Calculated properties

| Compound | Space group | System | Method | Result | experiment |
|---|---|---|---|---|---|
| Fe5Si | P-3m1 | - | DFT-r2SCAN | modulus of elasticity in shear 49 GPa; Young's modulus 135 GPa | - |
| FeNiPt2 | P4/mmm | - | DFT-r2SCAN | modulus of elasticity in shear 104 GPa; Young's modulus 272 GPa | - |
| CuN3 | I41/amd | - | r2SCAN+rVV10 | formation enthalpy 0.56 eV atom⁻¹ | formation enthalpy = 281 kJ/mol |
| (1 3 0)-oriented CaTi2O4 surface | Cmcm | - | DFT-r2SCAN | E_vac − EF 1.61 eV | - |
| ZrFe3Ge2 | P6/mmm | - | DFT-r2SCAN | volume 14.6 Å³ per atom | - |
| MnFe5Al4 | Pmmm | - | DFT-r2SCAN | volume 12.8 Å³ per atom | - |
| Hf2MoIn | P4/mmm | - | DFT-r2SCAN | compression modulus 132 GPa | - |
| ScCrF6 | Fm-3m | - | PET-OMat corrected by r2SCAN, by heating in classical dynamics | transition temperature Ttr for the first symmetry change of the mean structure (MD, DFT-corrected interatomic potential) 150 K | - |
| NaZnAs | P4/nmm | - | DFT-r2SCAN | magnetic moment per atom 0.00 μB/atom | - |
| LaBi3Ni4O12 | P1 | - | r2SCANh | largest atomic magnetic moment 1.56 Bohr magnetons; saturation magnetic polarisation Js 0.21 T; magnetic energy difference ΔE = E_other − EFM (lowest-energy other order) 3 meV per magnetic atom | - |
| (1 0 1)-oriented Th2NiC surface | Cmcm | non-spin-polarized | DFT-r2SCAN | E_vac − EF 2.89 eV | - |
| Sr3Fe2O5 | Immm | - | DFT-HSE06 | computed bandgap energy 2.15 eV | - |
| La3CuSnSe7 | P63 | - | a photovoltaic cell's simulation (drift-diffusion, with HSE06's gap and AMSET on r2SCAN's bands) | ηPV (520 nm laser illumination) 7.1 %; J–V curve fill factor at a laser wavelength of 520 nm 50 %; Jsc/Pin (520 nm laser) 92 mA/W; open-circuit voltage under 520 nm laser illumination 1.53 V | - |
| wolframite NiWO4 | - | - | DFT-r2SCAN | modulus of elasticity in shear 75 GPa; Young's modulus 196 GPa | - |
| Mn3C | Pnma | - | DFT-r2SCAN | modulus of elasticity in shear 87 GPa; Young's modulus 209 GPa | - |
| Zr3Zn | Pm-3m | - | DFT-r2SCAN | volume 20.5 Å³ per atom | - |